Calculated properties

crystal; space group; case; method; remark; calculated Eg [eV]; experimental value
tetragonal mercurous fluoride; I4/mmm; -; HLE17; -; 1.9; -
CrIBr2; C2; no spin; r2SCAN+rVV10; -; 0.0; -
orthorhombic phosphorus trifluoride; Ama2; biaxial ε∥ = -1.5%, (100) plane; LDA; -; 5.4; -
cubic LiCu₃ZrTe₄ (lithium copper zirconium telluride); P-43m; [001]–[110] shear strain: +2.4%; AM05; -; 1.4; -
orthorhombic Cu₂CrSe₄ (copper chromium selenide); Fmm2; -; HSE12; -; 1.1; -
CrPSiO; Pmc21; -; HSE06; not the ground state; 0.0; -
cubic perovskite cesium zinc trifluoride; -; -; HSE06; -; 6.2; -
tetragonal AgAl₃Bi₂Se₂ (silver aluminum bismuth selenide); P-4m2; under 1 GPa; vdW-DF-cx; -; 0.0; -
orthorhombic intermetallic TiNb₂; Cmcm; biaxial ε∥ = -1%, (100) plane; r²SCAN; -; 0.0; -
Na2CuSnCl6; R3; at 1 GPa; r2SCAN-L; -; 0.0; -
beta-GaSe; P63/mmc; +1% uniaxial strain along [11-20]; SCAN0; -; 2.7; unstrained GaSe (P63/mmc): band gap 2.0 eV
cubic Pb₃CdTe₄ (lead cadmium telluride); P-43m; in the Pb₃ZnTe₄ lattice; HSE06; -; 0.6; -
orthorhombic intermetallic Ni₂Pt₇; Fmmm; -; HSE06; -; 0.0; -
monoclinic C₂H₈NO₂P; P2₁/c; -; HSE06+D3; -; 6.8; -
AgAlTe2; I-42d; -; HSE06; -; 2.1; band gap 2.3 eV
rhombohedral intermetallic Mn₃Ru₄Zn; R-3m; -; r²SCAN; doubtful; 0.0; -